Computed values

With PBE, we obtain for GaAl2P3 (gallium aluminum phosphide) in P3m1 an average volume per atom of 20.9 Å3/atom. Calculations on Sc2GaN3 (scandium gallium nitride) in P4/mmm with PBEsol yield an average volume per atom of 10.7 Å3/atom. With rev-vdW-DF2, we obtain for W3SnS7Se in P3m1 an average volume per atom of 19.3 Å3/atom. With PW91, we obtain for Ru5Cu2Al3 in P2/m (at 10 GPa) an average volume per atom of 12.8 Å3/atom. Calculations on TiSi in Cmmm with PBE yield an average volume per atom of 14.6 Å3/atom. With PBEsol, we obtain for Cs3AuS in P63/mmc an average volume per atom of 48.5 Å3/atom. With r2SCAN, we obtain for ordered Sn1.5GeSi0.5N4 in Pm an average volume per atom of 14.1 Å3/atom. With MACE-MPA-0 (machine-learned potential), we obtain for NiAg in P-6m2 an average volume per atom of 14.6 Å3/atom. With PET-OMAD-S (machine-learned potential), we obtain for Ti2NbVN4 in Pmmm (-3% biaxial strain in the (001) plane) an average volume per atom of 9.1 Å3/atom. Calculations on GeSb in Fm-3m with r2SCAN yield an average volume per atom of 24.0 Å3/atom. With PBE, we obtain for PbIn2ZrO6 in R32 (at 1.5 GPa) an average volume per atom of 13.8 Å3/atom. With PET-OMat-S (machine-learned potential), we obtain for SrScB4C4 in P4/m (-2% uniaxial strain along [110]) an average volume per atom of 10.4 Å3/atom. With PBE, we obtain for K2Na2OCl2 in I4/mmm an average volume per atom of 27.8 Å3/atom. Measurements on RuAs2 (Pnnm) find a volume of 16.61 Å³/atom (diffraction). With PBE, we obtain for marcasite-type RuAs2 in Pnnm an average volume per atom of 17.2 Å3/atom. Calculations on In3AlN3As in Pm with PBEsol yield an average volume per atom of 17.2 Å3/atom. Experiment gives unstrained GaP (F-43m) a volume of 20.24 Å³/atom (diffraction). With GFN1-xTB (tight binding), we obtain for zincblende GaP in F-43m (-1% biaxial strain in the (110) plane) an average volume per atom of 22.2 Å3/atom. Calculations on MgSnO2 in R-3m with PBE yield an average volume per atom of 13.4 Å3/atom. Calculations on ordered Pb2SnS2Te0.5Se0.5 in Amm2 with PBE yield an average volume per atom of 29.6 Å3/atom. In the lab, NaPt2 (Fd-3m) shows a volume of 17.45 Å³/atom (diffraction). Calculations on C15 NaPt2 in Fd-3m with PBE yield an average volume per atom of 18.1 Å3/atom. Calculations on Cu6InAuS4 (copper indium gold sulfide) in R-3 (-0.5% biaxial strain in the (10-10) plane) with PET-OMAD-S (machine-learned potential) (remark: doubtful: the cells may differ in a second way, such as a distortion that only some of them made, so their differences needn't come from the stated change) yield an average volume per atom of 15.5 Å3/atom. With PBE, we obtain for VMo3N4 (vanadium molybdenum nitride) in P-3m1 an average volume per atom of 9.8 Å3/atom. With r2SCAN, we obtain for HfZr3O8 in Amm2 (-1% biaxial strain in the (010) plane) an average volume per atom of 11.1 Å3/atom. With SevenNet-l3i5 (machine-learned potential), we obtain for the Li-Zn-Pb-Sn compound Li4Zn2PbSn in R-3m an average volume per atom of 17.5 Å3/atom. With PBE, we obtain for ScCrB4 (scandium chromium boride) in Pmmm an average volume per atom of 8.7 Å3/atom.